{"formula": "YInSi2O7", "sg": "C2", "xc": "PBE0@PBE", "calculated energy gap [eV]": 6.01}
{"formula": "Sn2Ge2Hf3SiO16", "sg": "Pmm2", "xc": "hybrid DFT (HSE06)", "calculated energy gap [eV]": 3.62}
{"formula": "ZrHf2O6", "sg": "C222", "xc": "DFT (PBEsol)", "calculated energy gap [eV]": 4.58}
{"formula": "LiNbS3(11-20) surface", "sg": "R3c", "case": "thickness t = 9.5 Å", "xc": "DFT (PBE)", "calculated energy gap [eV]": 1.20}
{"formula": "Sc4InAlBN7", "sg": "Cm", "xc": "DFT (PBE)", "remark": "doubtful: the gap is so narrow that the bands may be crossed or inverted", "calculated energy gap [eV]": 0.11}
{"formula": "ZnCdTe2", "sg": "P-4m2", "xc": "HSE06@PBE", "calculated energy gap [eV]": 1.75}
{"formula": "zinc-blende ZnSe", "sg": "F-43m", "xc": "DFT (PBE)", "calculated energy gap [eV]": 1.15, "experiment": "band gap = 2.67 eV (cubic, 300 K)"}
{"formula": "boron nitride", "sg": "P-6m2", "case": "isolated sheet, layer count 3", "xc": "DFT (LDA)", "calculated energy gap [eV]": 4.26, "experiment": "BN (P-6m2): optical gap = 6.15 eV (nanostructure, 1 layer, 4 K, deep-UV reflectance contrast)"}
{"formula": "WReO4", "case": "isolated sheet", "xc": "rev-vdW-DF2", "calculated energy gap [eV]": 0.00}
{"formula": "Ga4AlN3P2(11-20) surface", "sg": "R3m", "case": "thickness t = 5.1 Å", "xc": "DFT (PBEsol)", "calculated energy gap [eV]": 0.87}
{"formula": "galena (PbS)", "sg": "Fm-3m", "case": "(001) surface, 11.8 Å film", "xc": "HSE06@PBE", "calculated energy gap [eV]": 1.64, "experiment": "bulk PbS (Fm-3m): band gap = 0.41 eV (powder, diffuse reflectance)"}
{"formula": "AsP(11-20) surface", "sg": "R3m", "case": "thickness t = 5.4 Å", "xc": "DFT (PBE)", "calculated energy gap [eV]": 0.31, "experiment": "bulk AsP (alloy, Cmce): band gap = 0.23 eV (FTIR absorption)"}